DFT results

TiTa₆C₇ (space group R3̄m), tantalum-site molybdenum (Mo_Ta) (site 3 of 3), 5.56% Mo doping by DFT (LDA) → density of states within about 0.4 eV of the Fermi level 0.326 states/eV per atom
Ir₂Ba₂SO₃ (space group Pm) by LAK (remark: doubtful: it includes the strain energy of another functional's geometry) → energy of mixing from BaIrO2 and BaIrS2 in the Cmcm structure 75.63 meV/atom
Pb2PdCl6 (space group P21/c) by DFT-HSE06 → computed smallest direct gap 3.170 eV
MnLi₂F₅ (space group C2/c), neutral missing fluorine atom (v_F) (next to 2 Li and 1 Mn), 32-atom cell, μ_i = μ_i(pure element) by DFT-r2SCAN → formation energy 4.15 eV
Sn₃Ga₃Nb₁₀ (space group P1), neutral missing niobium atom (v_Nb) (site 5 of 6), 32-atom cell, μ_i = μ_i(pure element) by DFT-PBEsol → formation energy 1.95 eV
CaGe2O5 (space group P-1), C substituting for O (site 1 of 5), 1 in 20 by DFT-HSE06 → substitution energy 7.55 eV
PdCo₂Si₂(100) (space group P4/mbm), 9.9-Å-thick slab by vdW-DF-C09 → work function 4.78 eV
MnCo2Al, (110) film, about 10 Å thick, with Zn for the outermost Al by DFT-PBEsol → work function 4.83 eV
V₅BGe₃ (space group P6₃/mcm), boron-site carbon (C_B), 1 in every 4 substituted by DFT-PBEsol → density of states within about 0.4 eV of the Fermi level 0.774 states/eV per atom
P₄N₆O(010) (space group Pnnm), 10.3-Å-thick slab by AM05 → ionization potential 6.31 eV
Pt₃SrBa₃ (space group R3̄), neutral strontium interstitial (Srᵢ), 28 atoms per supercell by DFT-r2SCAN → largest shift of a host atom 0.380 Å
TiIr5 (space group Cmmm), (010) surface, 11.6 Å film by DFT-PBEsol → work function 5.13 eV
tritin tetroxide (space group P2₁/c), tin-site silicon (Si_Sn) (3-fold site), 1 in every 12 substituted by HSE12 → computed widest gap near the Fermi level 2.058 eV, computed gap between filled and empty levels 2.058 eV [experiment: Sn3O4 (P21/c): band gap = 2.46 eV (powder, nanostructure, UV-vis diffuse reflectance)]
Al₃V₄ (space group I4/mmm) by DFT-PBEsol → density of states within about 0.2 eV of the Fermi level 0.609 states/eV per atom, shear modulus (Hill average) 95.25 GPa, Young's modulus (Hill average) 235.7 GPa, elastic constant C11 243.3 GPa, elastic constant C12 117.6 GPa, elastic constant C13 96.30 GPa
Nb₂ZrSnS₈ (space group P3m1), tin-site lead (Pb_Sn), 1 in every 4 substituted by r2SCAN+D3(BJ) → density of states within about 0.4 eV of the Fermi level 0.350 states/eV per atom
CoPt3Cu2 (space group Pmm2) by DFT-r2SCAN → formation energy -0.04 eV per atom
Ag₅Au₆Ge (space group Immm), neutral missing silver atom (v_Ag) (site 2 of 3), 36 atoms per supercell by N12 → density of states within about 0.4 eV of the Fermi level 0.306 states/eV per atom
RuLaBa₂O₆ (space group P1̄), lanthanum-site zirconium (Zr_La), 1 in every 4 substituted by r2SCAN+D3(BJ) (remark: not the ground state; doubtful: it includes the strain energy of another functional's geometry) → substitution energy -1.19 eV
Au₅La (space group P6/mmm), gold-site zinc (Zn_Au) (6-fold site), 3.33% Zn doping by DFT-r2SCAN → density of states within about 0.4 eV of the Fermi level 0.529 states/eV per atom
SnVS₄(001) (space group P2₁/c), 9.3-Å-thick slab by DFT-PBEsol → work function 4.79 eV
Al₃GaN₂Sb₂ (space group Cmm2), antimony-site sulfur (S_Sb), 1 in every 8 substituted by DFT-PBEsol → density of states within about 0.4 eV of the Fermi level 0.235 states/eV per atom
CrMoWC₃ (space group P3m1) by DFT-r2SCAN → density of states within about 0.4 eV of the Fermi level 0.239 states/eV per atom
KNa2P (space group Fm-3m), (110) surface, 7.6 Å film by DFT-r2SCAN → ionization potential 3.13 eV
Cu₂AgAu₃ (space group P4/mmm) by PET-OMat-S (machine-learned potential) → volume 15.9 Å³ per atom